Computed values

crystal, symmetry, system, expt., theory, remark, result
Cu2CoSiS4, I-42m, -, "a = 5.269, c = 10.336 Å (295 K, powder XRD), density = 3.9764 g/cm³ (tetragonal, calculated from X-ray cell)", DFT-PBE, not the ground state, lattice constant a 5.208 Å; lattice constant c 10.51 Å; density 3.988 g/cm³; mean distance to the nearest neighbour 2.220 Å
ordered AlAs0.5Sb0.5, #115, under uniaxial strain of -2% in the [110] direction, -, PBE+D3(BJ), -, "energy relative to the unstrained cell 1.969 meV/atom; uniaxial stress, positive in tension -1.177 GPa"
Cu2AsCl, #187, at a pressure of 8 GPa, -, PBE+D3(BJ), -, volume 17.2 Å³/atom
TaSbO5, #107, at a pressure of 3 GPa, -, PET-OMat-S (machine-learned potential), -, volume 18.4 Å³/atom
ordered Hf0.5Ti0.5B, #11, -, -, DFT (LDA), -, volume 11.3 Å³/atom
Ni3Au3Sn2, R-3m, -0.75% biaxial strain in the (11-20) plane, -, DFT-PBEsol, -, computed band gap 0.00 eV
NiCoW2, #123, -, -, revPBE, not the ground state; doubtful, mean Fermi velocity 2.860 10⁵ m/s
Zn2MgO3, #20, -, -, AM05, -, volume 12.0 Å³/atom
delafossite PdCoO2, R-3m, +2.4% uniaxial strain along [11-20], "unstrained PdCoO2 (3R delafossite, R-3m): a = 2.83, c = 17.73 Å (300 K)", DFT-PBE, -, lattice constant a 2.862 Å; lattice constant c 17.77 Å; density 7.678 g/cm³; mean distance to the nearest neighbour 1.932 Å; shortest distance from Pd to its first shell of neighbours 2.009 Å; longest distance from Pd to its first shell of neighbours 2.009 Å
cubic perovskite CrBaO3, -, -, -, DFT (LDA), not the ground state, net moment 0.38 μB/atom
rutile titanium dioxide, -, +1% (001) biaxial strain, -, DFT-PBEsol, doubtful, lowest optical phonon at the zone centre (negative if imaginary) 44.14 cm⁻¹
rock-salt TiN, Fm-3m, -1% biaxial strain in the (001) plane, -, MEAM (force field), -, lowest optical phonon at the zone centre (negative if imaginary) 446.1 cm⁻¹